## Zn3S2Te (P63mc, #186), (10-10) surface, 10.3 Å film
optPBE-vdW results
ionisation energy: 4.72 eV

## Sc5AgSe4S4 (Imm2)
PET-OMat-S (machine-learned potential) results
isotropic aggregate V_S: 2.199 km/s
θ_D from the mean sound velocity: 256.2 K

## Hf8C5N3 (R-3m, #166), neutral vacant N site (Va_N), 32-atom cell
hybrid DFT (HSE06) results
DOS within ~0.4 eV of E_F: 0.179 states/eV per atom

## scheelite-type UGeO4
MACE-MPA-0 (machine-learned potential) results
volume per atom: 12.2 Å3/atom
observed: volume = 12.09 Å³/atom (diffraction)